Simulation summary

According to r2SCAN, ordered NiZr0.625Ti0.375 [I4/mmm, no. 139] (under +1.5% shear between [100] and [001]) has a mean distance to the closest neighbouring atom of 2.634 angstrom, a shortest bond length from Zr to its first coordination sphere of 2.587 angstrom and a maximum first-shell bond length around zirconium of 3.154 angstrom.
According to r2SCAN+rVV10, PtHf2Zr2Se10 [P3m1, no. 156] (uniaxially strained by +1.5% along [11-20], zero transverse strain) has a mean distance to the closest neighbouring atom of 2.645 angstrom, a shortest bond length from Se to its first coordination sphere of 2.522 angstrom and a maximum first-shell bond length around selenium of 2.698 angstrom.
According to r2SCAN, In2PdY6 [P-62m, no. 189] (under +2.4% shear between [1-100] and [11-20]) has a mean distance to the closest neighbouring atom of 3.108 angstrom, a shortest bond length from Pd to its first coordination sphere of 2.879 angstrom and a maximum first-shell bond length around palladium of 2.902 angstrom.
According to PET-OMAD-S (machine-learned potential), SnCu2As2 [I-42d, no. 122] has a mean atomic volume of 20.3 Å³/atom.
At the r2SCAN+D3(BJ) level, gamma-glycine (C2H5NO2) (pressure: 1 GPa) shows a calculated bandgap energy of 5.52 eV. Experimentally, C2H5NO2 (P31) at ambient pressure has an optical gap of 4.86 eV (UV-vis transmission).
According to PET-OMat-S (machine-learned potential), SnCoTi [P-62m, no. 189] (remark: without LO-TO splitting) has a highest-frequency Γ mode without LO–TO splitting of 254 cm⁻¹.
At the r2SCAN level, vacancy-ordered double perovskite cesium tellurium bromide (uniaxial strain ∥ [001]: +1.5%) shows an E_strain of 0.299 meV/atom and a uniaxial stress (tension positive) of 0.189 GPa.
According to PET-OMat-S (machine-learned potential), Ta3Hf2Cr3C8 [P2/m, no. 10] (uniaxial strain ∥ [001]: +1.5%) has an E_strain of 2.377 meV/atom and a uniaxial stress (tension positive) of 4.798 GPa.
At the OFR2 level, Ni4PtFe [Cmmm, no. 65] (+4.5% biaxial strain parallel to (100)) shows a DOS within ~0.2 eV of E_F of 0.989 states/eV per atom, a spin polarisation in the vicinity of the Fermi level of -66.33 % and a largest single-site spin moment (m_max) of 3.058 μB.
According to vdW-DF2, CoPbBaGe2 [I4mm, no. 107] has a calculated bandgap energy of 0.00 eV.
According to r2SCAN, NbNO5 [P4/nmm, no. 129] has a directionally averaged hole effective mass (harmonic mean) of 2.114 m0, a Hill shear modulus of 77.17 GPa, a modulus of elasticity (Hill average) of 196.9 GPa, an elastic modulus C11 of 398.3 GPa and an elastic modulus C12 of 93.71 GPa.
At the r2SCAN+rVV10 level, Si5H10N2Te2 [C2/c] (at 6 GPa) shows a mean atomic volume of 11.8 Å³/atom.
At the optPBE-vdW level, 3R-niobium disulfide shows a mean atomic volume of 20.3 Å³/atom.
At the AM05 level, molybdenum mononitride (MoN) [P6_3/mmc, no. 194] (under +4.5% shear between [0001] and [11-20]) shows a calculated bandgap energy of 0.00 eV. Experiment gives unstrained MoN (phase not stated) a band gap of 0 eV (a metal, no gap).
According to PBEsol, Sc2Pr2BaO7 [I4/mmm, no. 139] has a mass per unit volume of 6.158 g/cc, a mean distance to the closest neighbouring atom of 2.149 angstrom, an a of 4.049 angstrom, a c-axis lattice parameter of 20.43 angstrom and an avg. NN distance at the Ba site (12 neighbors) of 2.989 angstrom.
At the PBEsol level, CaPbSeS [P4mm] shows a lowest zone-center optical phonon frequency (negative if imaginary) of 33.58 cm⁻¹.